Simulation summary

When trigonal PbGe3C2 (P3m1, trigonal) (-2.25% equibiaxial strain in (11-20)) is calculated with MS0, the volume per atom is 17.2 Å3/atom.

We ran DFT-PBEsol on Cu2CdSnSeTe3 (Aem2) and found that its volume per atom is 28.0 Å3/atom.

We ran DFT-PBEsol on trigonal SrMnSO6 (P312, trigonal) and found that its volume per atom is 11.6 Å3/atom.

When triclinic C12H10Cl2HgN2O4 (P-1, triclinic) is calculated with HSE06+D3, the volume per atom is 11.4 Å3/atom. As measured, it has a volume of 11.63 Å³/atom (298 K, diffraction).

We ran r2SCAN+D3(BJ)-ATM on orthorhombic Zr2NbMoS8 (Imm2, orthorhombic) and found that its volume per atom is 20.8 Å3/atom.

When Sr2CoO3H (Immm) is calculated with DFT-PBEsol, the volume per atom is 11.8 Å3/atom.

We ran optPBE-vdW on trigonal NiAg2Al3 (P3m1, trigonal) and found that its volume per atom is 15.9 Å3/atom.

When monoclinic In4AlSb5 (Cm, monoclinic) is calculated with hybrid DFT (HSE06), the volume per atom is 33.8 Å3/atom.

We ran r2SCAN+D3(BJ)-ATM+SOC on monoclinic IrCuS4 (P2/m, monoclinic) and found that its volume per atom is 17.5 Å3/atom.

We ran HISS on monoclinic CaTiF5 (C2/c, monoclinic) and found that its volume per atom is 15.0 Å3/atom. Experimentally, it has a volume of 14.94 Å³/atom (293 K, diffraction).

When tetragonal Zr2CrAg (P4/mmm, tetragonal) (-1% equibiaxial strain in (001)) is calculated with SevenNet-l3i5 (machine-learned potential), the volume per atom is 18.4 Å3/atom.

When RuSb (Pnma) is calculated with DFT-PBEsol, the volume per atom is 18.1 Å3/atom. As measured, it has a volume of 18.15 Å³/atom (diffraction).

When orthorhombic In5PAs4 (Imm2, orthorhombic) (+1.5% equibiaxial strain in (100)) is calculated with DFT-PBEsol, the volume per atom is 28.0 Å3/atom.

When hexagonal CoNi3SiGe (P-6m2, hexagonal) is calculated with DFT (r2SCAN), the volume per atom is 11.0 Å3/atom.

When trigonal In4Ga2N5As (P3m1, trigonal) is calculated with rev-vdW-DF2, the volume per atom is 16.2 Å3/atom.

We ran DFT-PBEsol on cubic SrNbF6 (Fm-3m, cubic) and found that its volume per atom is 20.9 Å3/atom.

We ran r2SCAN+rVV10 on trigonal Cr2AsTe6 (P-31m, trigonal) and found that its volume per atom is 26.6 Å3/atom.

When orthorhombic La2Fe2CoPtB4 (C222, orthorhombic) ([001] axis strained uniaxially by +1.5%) is calculated with DFT-PBEsol, the volume per atom is 13.8 Å3/atom.

We ran DFT-PBEsol on TaCu6Al5 (Cmmm) (+2.4% biaxial strain in the (001) plane) and found that its volume per atom is 13.4 Å3/atom.

When orthorhombic Pt5Zn3 (Pbam, orthorhombic) is calculated with r2SCAN+SOC, the volume per atom is 14.5 Å3/atom.

We ran r2SCAN+D3(BJ) on Hf2SnS5Te (P3m1) (+3% biaxial strain in the (0001) plane) and found that its volume per atom is 24.8 Å3/atom.

When monoclinic TaV3B4 (Cm, monoclinic) (ordered variant in Imm2) is calculated with SevenNet-l3i5 (machine-learned potential), the volume per atom is 9.7 Å3/atom.

When hexagonal zinc metatitanate (+2% equibiaxial strain in (0001)) is calculated with rigid-ion Morse (force field), the volume per atom is 10.7 Å3/atom.

When Hf2FeSi (Cmcm) is calculated with hybrid DFT (HSE06) (remark: doubtful: it relaxed to a cell whose proportions differ from the given one's by over 8%), the volume per atom is 17.1 Å3/atom.